Calculations on neutral v(O) (next to 3 Cd and 1 Mg) in trigonal ordered Mg0.5Cd0.25Zn0.25O [P3m1, No. 156] (32-atom cell) with HSE06@PBE yield a theoretical widest gap near the Fermi level of 2.162 eV and a theoretical gap between filled and empty levels of 2.162 eV.
Calculations on Mn substituting for Cd (next to 1 Se and 3 Te) in Cd2HgSeTe2 [P3m1] (1 in 8) with HSE06 yield a theoretical widest gap near the Fermi level of 0.317 eV, a theoretical gap between filled and empty levels of 0.317 eV, a net spin moment of the cell of 4.999 μB and a largest spin moment on one atom of 4.454 μB.
With PBEsol, we obtain for V substituting for Hf in HfGeO4 [Pmn21] (1 in 4) a theoretical widest gap near the Fermi level of 1.095 eV and a theoretical gap between filled and empty levels of 0.043 eV.
With PBE+D3(BJ), we obtain for neutral v(S) (site 2 of 4) in trigonal ordered In0.25Ga0.75S [P3m1, No. 156] (32-atom cell) a theoretical widest gap near the Fermi level of 0.479 eV and a theoretical gap between filled and empty levels of 0.479 eV.
Measurements on undoped AlN (wurtzite, P63mc) find a band gap of 6.2 eV (298 K). With r²SCAN, we obtain for neutral O(i) in wurtzite AlN [P63mc, No. 186] (36-atom cell) a theoretical widest gap near the Fermi level of 4.473 eV and a theoretical gap between filled and empty levels of 4.473 eV.
With HSE06@PBE, we obtain for neutral v(O) (next to 2 Ge) in monoclinic GeSiN2O [Cm, No. 8] (30-atom cell) a theoretical widest gap near the Fermi level of 4.706 eV and a theoretical gap between filled and empty levels of 4.706 eV.
With HSE06, we obtain for rhombohedral ScAl5N6 [R3, No. 146] a theoretical widest gap near the Fermi level of 5.268 eV and a theoretical gap between filled and empty levels of 5.268 eV.
With PBEsol, we obtain for neutral v(Ge) (site 1 of 3) in monoclinic ordered Ge1.5Si1.5N4 [Pm, No. 6] (28-atom cell) (remark: doubtful: the moment doesn't fit the electron count, so bands are partly filled on this k-mesh) a theoretical widest gap near the Fermi level of 2.589 eV and a theoretical gap between filled and empty levels of 0.000 eV.
With HSE06, we obtain for hexagonal ordered Mg0.5Zn0.5Se [P63mc, No. 186] a theoretical widest gap near the Fermi level of 2.632 eV and a theoretical gap between filled and empty levels of 2.632 eV.
With r²SCAN, we obtain for neutral v(N) in β-ZrNI (24-atom cell) a theoretical widest gap near the Fermi level of 1.023 eV and a theoretical gap between filled and empty levels of 0.000 eV.
With HSE06@PBE, we obtain for monoclinic BaPCl [Cc, No. 9] (under -3% of biaxial strain in the (001) plane (on the ordered crystal's own axes)) a theoretical widest gap near the Fermi level of 1.432 eV and a theoretical gap between filled and empty levels of 1.432 eV.
Calculations on InAlPAs [P3m1] with HSE06 yield a theoretical widest gap near the Fermi level of 1.581 eV and a theoretical gap between filled and empty levels of 1.581 eV.
Experimentally, undoped ZnS (2H, P63mc) has a band gap of 3.91 eV (2 K, gap at Gamma). Calculations on P(S) in wurtzite ZnS [P63mc, No. 186] (1 in 18) with revPBE (remark: doubtful: the moment doesn't fit the electron count, so bands are partly filled on this k-mesh) yield a theoretical widest gap near the Fermi level of 1.987 eV and a theoretical gap between filled and empty levels of 0.000 eV.
With HSE06, we obtain for LiH [Fm-3m] a theoretical widest gap near the Fermi level of 3.979 eV and a theoretical gap between filled and empty levels of 3.979 eV.
Calculations on Au(Ca) in tetragonal CaMgF4 [I41md, No. 109] (1 in 4) with r²SCAN yield a theoretical widest gap near the Fermi level of 2.380 eV and a theoretical gap between filled and empty levels of 1.205 eV.
Experiment gives undoped Mn2V2O7 (beta, monoclinic thortveitite-like, C2/m) a band gap of 1.75 eV (powder, UV-vis diffuse reflectance). With HSE06, we obtain for neutral Va(O) (2-fold site) in thortveitite-type Mn2V2O7 (33-atom cell) (remark: not the ground state) a theoretical widest gap near the Fermi level of 1.325 eV, a theoretical gap between filled and empty levels of 1.325 eV, a net spin moment of the cell of 32 μB and a largest spin moment on one atom of 4.030 μB.